With PBEsol0, we obtain for In4As3Sb (R3m) (-1.5% (0001) biaxial strain) a calculated direct band gap of 0.228 eV.

With evGW@r2SCAN, we obtain for B7NP6 (I-4m2) a calculated direct band gap of 1.458 eV.

With HLE17, we obtain for BiSeBr (P63mc) a calculated direct band gap of 1.864 eV. Experiment gives BiSeBr (Pnma) a smallest direct gap of 1.54 eV (film, room-temperature photoluminescence peak).

Calculations on AgAlTe2 (silver aluminium telluride) (P4_2/m) with HSE06 yield a calculated direct band gap of 3.199 eV. In the lab, AgAlTe2 (I-42d) shows a band gap of 2.27 eV.

With HSEsol, we obtain for AlB2PAs2 (Imm2) (+3.6% [010] uniaxial strain, lateral dimensions fixed) a calculated direct band gap of 1.760 eV.

With evGW@r2SCAN, we obtain for PdO2F2 (P-1) a calculated direct band gap of 3.155 eV.

With PBEsol, we obtain for LiIrSe2 (lithium iridium selenide) (R-3m) a calculated direct band gap of 0.791 eV.

With rMGGAC, we obtain for ZnInGaSe3Te (P1) a calculated direct band gap of 2.331 eV.